Simulation summary

In the lab, Pt3Mn (Pm-3m) shows a volume of 14.83 Å³/atom (diffraction). At the PBE level, L12 Pt3Mn (nonmagnetic calculation) shows a volume of 14.5 Å³ per atom.
When CdTe (F-43m) is measured, the volume is 34.01 Å³/atom (diffraction). At the PBE level, zinc-blende CdTe (F-43m) shows a volume of 36.1 Å³ per atom.
According to PBE, Y2AlBN4 (Cm) (at 10 GPa) has a volume of 12.3 Å³ per atom.
According to SevenNet-l3i5 (machine-learned potential), orthorhombic Zn3Ge3P4F4 (Imm2, no. 44) has a volume of 18.3 Å³ per atom.
At the MEAM (force field) level, L12-ordered Pt3Ni (-0.5% (001) biaxial strain) shows a volume of 14.0 Å³ per atom.
At the PBEsol level, tetragonal Sr2RuNbO6 (I4/m, no. 87) shows a volume of 12.4 Å³ per atom.
At the PBEsol level, AlScGa6N8 (C2/m) shows a volume of 9.5 Å³ per atom.
According to PET-OMAD-S+D3(BJ) (machine-learned potential), Ca2ZrTiO6 (Amm2) has a volume of 12.6 Å³ per atom.
According to MACE-MPA-0 (machine-learned potential), tetragonal TiNbO4 (P-421m, no. 113) has a volume of 11.5 Å³ per atom.
At the GFN1-xTB (tight binding) level, monoclinic WMoSe4 (C2/m, no. 12) shows a volume of 19.3 Å³ per atom.
According to PET-OMAD-S (machine-learned potential), monoclinic GaAl3O6 (Pm, no. 6) has a volume of 9.5 Å³ per atom.
According to PBE, orthorhombic ZrGeSi2O8 (Cmm2, no. 35) has a volume of 9.8 Å³ per atom.
At the PET-MAD-S 1.6 (machine-learned potential) level, monoclinic WMoPt2 (Pm, no. 6) (+3% uniaxial strain parallel to [001]) shows a volume of 15.5 Å³ per atom.
In experiments on unstrained SrCu2B2O6 (I4/mcm), the volume is 12.25 Å³/atom (diffraction). At the PBE level, tetragonal SrCu2B2O6 (I4/mcm, no. 140) (+2% (100) biaxial strain) (remark: not the ground state) shows a volume of 13.3 Å³ per atom.
According to vdW-DF-cx, monoclinic InSe (C2/m, no. 12) has a volume of 26.2 Å³ per atom.
Experimentally, unstrained In6Se7 (P21) has a volume of 25.55 Å³/atom (diffraction). According to PET-MAD-S 1.6 (machine-learned potential), monoclinic In6Se7 (P21/m, no. 11) (-0.75% (100) biaxial strain) has a volume of 26.0 Å³ per atom.
According to r²SCAN, orthorhombic Ba2SrSn3O9 (Cmmm, no. 65) has a volume of 13.9 Å³ per atom.
When Ti2Ga (P63/mmc) is measured, the volume is 16.15 Å³/atom (diffraction). According to PBE, hexagonal Ti2Ga (P63/mmc, no. 194) has a volume of 16.2 Å³ per atom.
According to rev-vdW-DF2, orthorhombic TaNb2C3 (Immm, no. 71) (-1.5% uniaxial strain parallel to [001]) has a volume of 11.1 Å³ per atom.
At the SevenNet-0 (machine-learned potential) level, CaFe2O4 (Cmcm) (-2% uniaxial strain along [001]) shows a volume of 11.0 Å³ per atom.
At the PBEsol level, cubic Be4ReGa (F-43m, no. 216) shows a volume of 9.9 Å³ per atom.
According to MACE-MPA-0 (machine-learned potential), orthorhombic Na2MgGeO4 (Pmm2, no. 25) has a volume of 10.9 Å³ per atom.
In experiments on CuCl (F-43m), the volume is 19.90 Å³/atom (diffraction). According to PBEsol+U, zinc-blende CuCl (F-43m) has a volume of 18.6 Å³ per atom.
When unstrained Pd (Fm-3m) is measured, the volume is 14.75 Å³/atom (diffraction). According to PBE, face-centered cubic Pd (+1% (001) biaxial strain) has a volume of 15.5 Å³ per atom.
At the SCAN level, tetragonal CsRb (P4/mmm, no. 123) (remark: doubtful: it relaxed to a cell whose proportions differ from the given one's by over 8%) shows a volume of 106.7 Å³ per atom.
At the PBE level, orthorhombic HfPtSi2 (Pmn21, no. 31) (-1.2% (001) biaxial strain) shows a volume of 15.5 Å³ per atom.
At the GFN1-xTB (tight binding) level, W2Se3S (Cm) (+1.5% biaxial strain in the (100) plane) shows a volume of 18.7 Å³ per atom.
Measurements on HfSiO4 (I41/amd) find a volume of 10.73 Å³/atom (diffraction). According to PBE, scheelite-type HfSiO4 (I41/a, no. 88) has a volume of 9.8 Å³ per atom.
At the PET-OMat-S (machine-learned potential) level, monoclinic HfZrSi3 (Cc, no. 9) (-1.2% (001) biaxial strain) shows a volume of 16.4 Å³ per atom.
At the PET-OMAD-S (machine-learned potential) level, cubic CsTlCl3 (Fm-3m, no. 225) (+2% uniaxial strain parallel to [111]) shows a volume of 33.7 Å³ per atom.
According to LDA, ZrTiGe2 (Amm2) has a volume of 16.6 Å³ per atom.
At the PBE level, trigonal InAl7N8 (P3m1, no. 156) shows a volume of 11.3 Å³ per atom.